Computed values

SG4 predicts that the lead cadmium tin selenide Pb2Cd2SnSe5 (P-1) (at 2 GPa) has a conduction-band effective mass of 0.30 mₑ.
HSE06 predicts that Ga2Sb2Te5Se (P1) has a conduction-band effective mass of 0.61 mₑ.
r²SCAN predicts that ordered Hg0.25Zn0.75S (P3m1) (+1% biaxial strain in the (0001) plane) has a conduction-band effective mass of 0.16 mₑ.
MS1 gives the yttrium scandium thallium selenide YScTl2Se4 (P2/m) a conduction-band effective mass of 1.03 mₑ.
TASK gives TiSnPtS6 (R3) (+2% biaxial strain in the (0001) plane, other dimensions held) (remark: doubtful) a conduction-band effective mass of 1.43 mₑ.
rev-vdW-DF2 predicts that ScTaO4 (P21) has a conduction-band effective mass of 2.07 mₑ.
PBEsol predicts that the cesium tantalum niobium oxide Cs4Ta3NbO12 (Im-3m) has a conduction-band effective mass of 0.39 mₑ.
r2SCAN+D3(BJ) gives wurtzite zinc monosulfide (+3.6% shear strain between [1-100] and [11-20]) a conduction-band effective mass of 0.20 mₑ. Experiment gives unstrained ZnS (P63mc) an electron mass of 0.28 m_e (experimental value quoted from Madelung's 1992 compilation).
HSE06 gives intermetallic CsRbCa2Bi2 (P4mm) a conduction-band effective mass of 0.17 mₑ.
r2SCAN+D4 gives C11H13ClN2O (P-1) (+1.5% uniaxial strain along [100]) (remark: doubtful) a conduction-band effective mass of 5.20 mₑ.
SG4 gives the lithium calcium lutetium fluoride LiCaLuF6 (P3) (+1.6% uniaxial strain along [1-100]) (remark: doubtful: the differences between the cells may be largely numerical noise or rounding) a conduction-band effective mass of 0.56 mₑ.
PBEsol predicts that Mg6GeO8 (Fm-3m) (+1.6% biaxial strain in the (001) plane, other dimensions held) has a conduction-band effective mass of 0.34 mₑ.
HSE06+D3 gives C2H5F6N2As (P21/c) a conduction-band effective mass of 1.13 mₑ.
GAM predicts that ScCsTe2O8 (P-3m1) has a conduction-band effective mass of 0.58 mₑ.
HSE06 predicts that C2H8ZnN2O4Te2 (P21/c) (at 8 GPa) has a conduction-band effective mass of 0.86 mₑ.
TASK predicts that caesium hexafluoroaluminate (Cs3AlF6) (I4/mmm) (remark: doubtful) has a conduction-band effective mass of 1.40 mₑ.